DFT results

CuAu-I-type GaSb<sub>0.5</sub>As<sub>0.5</sub> by DFT-r2SCAN -> lowest zone-center optical phonon frequency (negative if imaginary) 67.29 1/cm
Fe2Co (Fmmm) by PET-OMat-S (machine-learned potential) -> average volume per atom 11.5 Å^3/atom
Th2Ag (I4/mcm), on the lattice of Th2Cu by SevenNet-0 (machine-learned potential) -> lowest zone-center optical phonon frequency (negative if imaginary) 44.15 1/cm
ordered Sn<sub>0.25</sub>Si<sub>0.25</sub>Ge<sub>0.5</sub> (I-42d, #122) by GFN1-xTB (tight binding) (remark: without LO-TO splitting) -> highest-frequency Γ mode without LO–TO splitting 355 1/cm
Ni3Au3Sn2 (Pm) by PET-OMat-S (machine-learned potential) -> average volume per atom 16.3 Å^3/atom
ordered WS<sub>1.75</sub>Se<sub>0.25</sub> (P3m1, #156), -2% uniaxial strain along [11-20] by optB88-vdW (remark: doubtful) -> CBM effective mass 0.59 m_0
Ag6GaSb (Pmm2) by DFT-r2SCAN -> density of electronic states g(E) within roughly 0.2 eV on either side of the Fermi level 0.272 states/eV per atom
bismuth indium oxide BiIn<sub>3</sub>O<sub>6</sub> (R3, #146) by MACE-MPA-0 (machine-learned potential) -> C44 52.12 GPa, Poisson's ratio from the Hill-averaged bulk and shear moduli 0.330, longitudinal wave velocity of the polycrystalline aggregate 5.100 km/s, S-wave velocity of the polycrystalline material 2.567 km/s, elastic-constant Debye temperature T<sub>D</sub> 354.9 K
ordered BaZr<sub>0.5</sub>Ti<sub>0.5</sub>O<sub>3</sub> (Pmm2, #25), +1.5% uniaxial strain along [001] by DFT-PBEsol -> CBM effective mass 0.71 m_0
intermetallic MoIr (Pm-3m, #221) by DFT-r2SCAN -> density of electronic states g(E) within roughly 0.2 eV on either side of the Fermi level 1.821 states/eV per atom, mean Fermi speed 4.230 10⁵ m/s, energy relative to the P-3m1 phase 228.4 meV per atom
intermetallic MnFe<sub>3</sub> (P2/m, #10) by DFT-PBEsol (remark: doubtful: it includes the strain energy of another functional's geometry) -> formation enthalpy 0.07 eV per atom
Cs2PNO6 (Pm) by DFT-PBEsol -> average volume per atom 22.4 Å^3/atom
intermetallic Ru<sub>2</sub>CoSn (P4<sub>2</sub>/mmc, #131) by optB88-vdW (remark: doubtful: it includes the strain energy of another functional's geometry) -> formation enthalpy 0.25 eV per atom
GeIn<sub>2</sub>S<sub>2</sub>Te<sub>2</sub> (Imm2, #44) by DFT-r2SCAN -> formation enthalpy -0.28 eV per atom
CsRe2O6 (Fd-3m) by WC (remark: doubtful: it includes the strain energy of another functional's geometry) -> formation enthalpy -1.74 eV per atom
ordered Zn<sub>0.5</sub>Cd<sub>0.5</sub>Se<sub>0.5</sub>Te<sub>0.5</sub> (Pmm2, #25) by DFT-PBE -> calculated band gap 0.47 eV
ordered Mg<sub>0.5</sub>Cd<sub>0.5</sub>Te (P3m1, #156) by GW (G0W0 from PBEsol) -> calculated direct gap E<sub>g</sub>,dir 2.185 eV
barium zirconium titanium oxide Ba<sub>3</sub>ZrTi<sub>2</sub>O<sub>9</sub> (Pmm2, #25), at 3 GPa by optB88-vdW -> calculated direct gap E<sub>g</sub>,dir 2.513 eV
ruthenium cobalt silicide RuCoSi<sub>2</sub> (P2<sub>1</sub>, #4), -2% biaxial strain in the (001) plane by DFT-PBEsol -> maximum first-shell bond length around cobalt 2.855 Å, strain perpendicular to the (001) plane 2.057 %
MgGeO<sub>2</sub> (Cm, #8) by rev-vdW-DF2 -> directionally averaged hole effective mass (harmonic mean) 1.810 m_0
MnRb<sub>2</sub>I<sub>6</sub>O<sub>18</sub> (R-3, #148) by PBE+U -> magnetic moment per atom 0.11 μ_B/atom
sodium cadmium telluride Na<sub>2</sub>Cd<sub>3</sub>Te<sub>4</sub> (P-43m, #215), at 0.5 GPa by PBE+D3(BJ) -> calculated direct gap E<sub>g</sub>,dir 1.141 eV
Na2CuO2 (Immm) by optB88-vdW -> magnetic moment per atom 0.19 μ_B/atom
scandium aluminum nitride Sc<sub>5</sub>AlN<sub>6</sub> (C2/m, #12), +2% biaxial strain in the (001) plane by PET-OMat-S (machine-learned potential) -> average volume per atom 11.4 Å^3/atom
strontium ruthenium zinc oxide Sr<sub>6</sub>Ru<sub>2</sub>ZnO<sub>12</sub> (C2/m, #12), -1.2% biaxial strain in the (001) plane by DFT-PBEsol -> maximum first-shell bond length around strontium 2.852 Å, strain perpendicular to the (001) plane 0.980 %
PtCoNi6 (P4/mmm) by DFT-PBEsol -> magnetic moment per atom 0.72 μ_B/atom
ordered Sn<sub>0.4</sub>Ge<sub>0.6</sub>Se (C2/m, #12) by DFT-PBEsol -> average of the 6 shortest interatomic distances from the Se site 2.863 Å
Ni2Cu5 (C2/m), -3% biaxial strain in the (001) plane by DFT-PBE -> average volume per atom 11.3 Å^3/atom
MgCd2HgS4 (Cm) by SevenNet-l3i5+D3(BJ) (machine-learned potential) -> compression modulus 56 GPa
NiFeP<sub>2</sub>Br<sub>2</sub> (Pm, #6), -2.4% biaxial strain in the (001) plane by DFT (LDA) -> density of electronic states g(E) within roughly 0.2 eV on either side of the Fermi level 0.560 states/eV per atom
M'-type yttrium tantalate, -0.8% biaxial strain in the (001) plane by DFT-PBE -> lattice constant a 5.107 Å, cell length b 5.495 Å, unit-cell parameter c 5.363 Å, D<sub>calc</sub> 7.414 g/cm³, avg. NN distance r<sub>NN</sub> 1.988 Å, shortest O–neighbor distance in the first coordination shell 1.882 Å; vs expt.: YTaO4 (M' monoclinic, P2/c): density 7.55 g/cm³ (lightly doped phosphor); YTaO4 (P2/c): a = 5.108 Å (powder XRD, on the paper's own axes)
pyrochlore cadmium pyroniobate by DFT-PBEsol -> D<sub>calc</sub> 6.226 g/cm³, avg. NN distance r<sub>NN</sub> 2.041 Å, lattice constant a 10.37 Å, average of the 6 shortest interatomic distances from the Nb site 1.964 Å; vs expt.: density 6.28 g/cm³ (cubic, 298 K), a = 10.372 Å (cubic, romeite type)